{"formula": "Al1 Cd1 In1 O4", "sg": "R3m, #160", "case": "at 7.5 GPa", "xc": "GGA-PBE", "calculated E_g (direct) [eV]": 1.295}
{"formula": "Cl6 Te1 Tl2", "sg": "Fm-3m, #225", "case": "at 1 GPa", "xc": "HSEsol", "calculated E_g (direct) [eV]": 3.242}
{"formula": "Li4Cl3Br", "sg": "C2/m", "xc": "r²SCAN", "remark": "doubtful", "hole effective mass m_h* harmonically averaged over directions [m_e]": 1.071}
{"formula": "Si11C", "sg": "Cm", "xc": "WC", "density of states N(E) averaged over approximately E_F ± 0.4 eV [states/eV per atom]": 0.081}
{"formula": "Hf3 S3 Se7 Zr2", "sg": "P3m1, #156", "case": "+1.5% biaxial strain in the (0001) plane", "xc": "MACE-MPA-0+D3(BJ) (machine-learned potential)", "energy difference ΔE with respect to the unstrained lattice [meV atom⁻¹]": 4.367, "avg. in-plane stress (+ = tension) [GPa]": 1.916}
{"formula": "O8 Ti1 V2 Zr1", "sg": "C222, #21", "case": "-0.5% uniaxial strain along [100]", "xc": "GGA-PBEsol", "net magnetic moment μ [μB per atom]": 0.16}
{"formula": "rock-salt PbSe", "sg": "Fm-3m", "measured": "band gap 0.27 eV (halite)", "xc": "GW (G₀W₀@LDA)", "calculated E_gap [eV]": 0.52}
{"formula": "Sb1 Te2", "sg": "P-3m1, #164", "case": "on the lattice of NiTe2", "xc": "GGA-PBE", "density of states N(E) averaged over approximately E_F ± 0.2 eV [states/eV per atom]": 0.433, "Fermi velocity averaged over the Fermi surface [10⁵ m/s]": 12.07}
{"formula": "Al1 Sb1 Se2 Te1", "case": "sheet", "xc": "HSE", "calculated E_gap [eV]": 1.12}
{"formula": "Cu2WS2Se2", "case": "sheet, +1.6% biaxial strain in its plane", "xc": "DFT-LDA", "hole effective mass m_h* harmonically averaged over directions [m_e]": 0.514}
{"formula": "Ge1 N2 V1", "sg": "R-3m, #166", "xc": "PET-OMat-S (machine-learned potential)", "G_Hill [GPa]": 106.2, "Hill Young's modulus E_H [GPa]": 245.6, "elastic constant C11 [GPa]": 296.7, "elastic constant C12 [GPa]": 46.14, "elastic constant C13 [GPa]": 39.42, "elastic constant C33 [GPa]": 234.5}
{"formula": "alpha-cristobalite silicon dioxide", "sg": "P4_12_12, #92", "case": "-1.5% uniaxial strain along [001]", "xc": "optB88-vdW", "energy difference ΔE with respect to the unstrained lattice [meV atom⁻¹]": 0.388, "uniaxial tensile stress (negative in compression) [GPa]": -0.673}
{"formula": "H12 Pt1 Rb4 Ti1", "sg": "P-3m1, #164", "xc": "GGA-PBEsol", "calculated E_gap [eV]": 0.83}
{"formula": "aluminum arsenide (AlAs)", "sg": "Pa-3, #205", "measured": "AlAs (zincblende, F-43m): bulk modulus 77.9 GPa", "xc": "PBE+D3(BJ)", "bulk modulus B [GPa]": 71}
{"formula": "Ga2AlSb3", "sg": "P63mc", "xc": "PBE+D4", "E_form [eV/atom]": -0.09}
{"formula": "Au1 Cs2 F6 Pd1", "sg": "Fm-3m, #225", "xc": "TPSS", "density of states N(E) averaged over approximately E_F ± 0.2 eV [states/eV per atom]": 0.315}
{"formula": "As1 In2 P1", "sg": "P3m1, #156", "case": "+3% biaxial strain in the (0001) plane", "xc": "r²SCAN", "frequency of the lowest Γ-point optical mode (negative values denote imaginary frequencies) [1/cm]": 31.38}
{"formula": "Pd5 Ti3", "sg": "P4/mmm, #123", "xc": "GGA-PBEsol", "E_form [eV/atom]": -0.63}
{"formula": "GaAlNAs", "sg": "P3m1", "case": "+4.5% uniaxial strain along [1-100]", "xc": "rev-vdW-DF2", "remark": "doubtful", "energy difference ΔE with respect to the unstrained lattice [meV atom⁻¹]": 7.446}
{"formula": "Ag1 Al12 Cu1 Ir2", "sg": "P3m1, #156", "case": "at 5 GPa", "xc": "WC", "calculated E_gap [eV]": 0.00}
{"formula": "Ca2 N2 Zn1", "sg": "I4/mmm, #139", "measured": "optical gap 1.6 eV (roughly, an indirect gap, at 300 K, by diffuse reflectance, on a polycrystal)", "xc": "PBE+D3(BJ)", "calculated E_gap [eV]": 0.70}
{"formula": "wurtzite ZnS", "sg": "P63mc", "measured": "C33 140.8 GPa, C44 29 GPa (single crystal, ultrasonic), Poisson's ratio 0.31 (single crystal); ZnS (phase not stated): Debye temperature 325 K (high-temperature limit); ZnS (sphalerite, F-43m): longitudinal speed of sound 5.31 km/s (mean value for mineral), transverse speed of sound 2.56 km/s (mean value for mineral)", "xc": "PBEsol+D3", "elastic constant C33 [GPa]": 166.8, "elastic constant C44 [GPa]": 29.05, "polycrystalline Poisson's ratio ν (Hill average)": 0.324, "longitudinal sound velocity v_l (polycrystalline) [km s⁻¹]": 5.578, "isotropic aggregate V_S [km s⁻¹]": 2.849, "elastic Debye temperature θ_D [K]": 358.0}
{"formula": "ZnCl2", "sg": "R-3m", "xc": "rev-vdW-DF2", "calculated E_gap [eV]": 4.03}
{"formula": "Si8 Ta3 Zr1", "sg": "Cm, #8", "xc": "GGA-PBEsol", "mean bond length between the Ta site and its 10 nearest neighbours [Å]": 2.709}